With r2SCAN, we obtain for Rb4H3I (Pm-3m) (remark: doubtful) a mh* (harmonic average over directions) of 2.061 m_e.
With MGGAC, we obtain for KTlO2 (P-3m1, #164) a mh* (harmonic average over directions) of 1.243 m_e.
With LDA, we obtain for BiInS3 (Cmc21, #36) (remark: doubtful) a mh* (harmonic average over directions) of 1.006 m_e.
With r2SCAN+D4, we obtain for ZnCd2HgS3Se (Pm, #6) a mh* (harmonic average over directions) of 0.293 m_e and an E_mix (ref. Cd3HgS3Se and Zn3HgS3Se, both Pm) of 9.967 meV per atom.
Calculations on Rb3Cl2Br (P-3m1, #164) with LDA (remark: doubtful) yield a mh* (harmonic average over directions) of 1.991 m_e.
With r2SCAN, we obtain for Ca2PtSe (P4/mmm, #123) a mh* (harmonic average over directions) of 0.320 m_e.
Calculations on InFeB2O6 (R-3) with r2SCAN+rVV10 (remark: not the ground state) yield a mh* (harmonic average over directions) of 1.741 m_e and a maximum site-projected spin moment of 4.133 μB.
With r2SCAN+D3(BJ), we obtain for BaKAuF6 (C2, #5) (remark: doubtful) a mh* (harmonic average over directions) of 4.983 m_e.
With PBEsol, we obtain for InGaAlSb3 (Cm, #8) (remark: doubtful: the gap is so narrow that the bands may be inverted) a mh* (harmonic average over directions) of 0.056 m_e.
With r2SCAN, we obtain for AgInSSe (Cc, #9) a mh* (harmonic average over directions) of 0.260 m_e.
With optB88-vdW, we obtain for ZnP2 (I4122) a mh* (harmonic average over directions) of 0.255 m_e. Measurements on ZnP2 (P21/c) find a hole mass of 4.27 m_e (along a, exciton reflectivity and transmission spectra).
With r2SCAN+SOC, we obtain for KAgAcScSe4 (P2/m) (remark: doubtful) a mh* (harmonic average over directions) of 0.481 m_e.